formula, symmetry, case, functional, remark, result, expt.
Cd2HgSe2Te, P3m1, -, Stillinger-Weber (force field), -, elastic constant C44 21.08 GPa; Poisson's ratio (Hill average) 0.296; longitudinal speed of sound in a polycrystal 3.436 km/s; transverse speed of sound in a polycrystal 1.850 km/s; elastic Debye temperature 198.7 K, -
Hf3B2, P4/mbm, -, MS1, -, density of states within about 0.2 eV of the Fermi level 0.832 states/eV per atom, -
BaLaTi2N5, P4/mmm, +1.5% uniaxial strain along [001], r²SCAN, -, lattice constant a 3.963 Å; lattice constant c 8.262 Å; density 5.656 g/cm³; mean distance to the nearest neighbour 2.150 Å; shortest distance from N to its first shell of neighbours 1.918 Å; longest distance from N to its first shell of neighbours 2.046 Å, -
InAlSe3, Cmc21, -, PET-OMAD-S+D3(BJ) (machine-learned potential), -, volume 24 Å³/atom, -
NiCuCl6, R-3, -, r²SCAN, -, volume 20 Å³/atom, -
Pu, Fm-3m, -, vdW-DF-cx, not the ground state, net magnetic moment 4.3 μB/atom, -
VNO2F6, Cmmm, -, DD-r2SCANH, -, computed smallest direct gap 7.830 eV, -
Ag2SiO3, P212121, -, SevenNet-l3i5 (machine-learned potential), -, volume 14 Å³/atom, volume 13.35 Å³/atom (diffraction)
Co4Pt, I4/m, spins parallel, LDA, -, density of states within about 0.4 eV of the Fermi level 1.320 states/eV per atom; spin polarisation near the Fermi level -29.70 %; largest spin moment on one atom 1.550 μB, -
Mg2CdS2Te, P3m1, -, GGA-PBEsol, -, volume 21 Å³/atom, -
VPt2S2Se4, P-3m1, no spin, r2SCAN+D3(BJ), -, volume 20 Å³/atom, -
A15 Nb3Au, -, -, PBEsol+DMFT, -, largest lasting moment of a d shell in the paramagnet 0.209 μB; largest instantaneous moment of a d shell 1.757 μB; mass enhancement of the quasiparticles 1.167, -